Crystal & Symmetry & System & Functional & Largest spin moment on one atom [μB] & observed \\
\hline
monoclinic Tl2RuCl2Br4(001) surface & C2/m, #12 & t_film = 11.6 Å & DFT-HSE06 & 1.628 & - \\
β′-lithium nickel phosphate & - & - & DFT-PBEsol & 1.613 & LiNiPO4 (Pnma): ordered moment = 2.2 μB (for Ni, give or take 0.2, at 5 K, by neutron diffraction, on a single crystal) \\
Cs2RbMnO4 & Imm2 & (100) surface, 12.5 Å film & HISS & 1.709 & - \\
KBaVF6 & P3m1 & - & DFT-PBEsol & 1.585 & - \\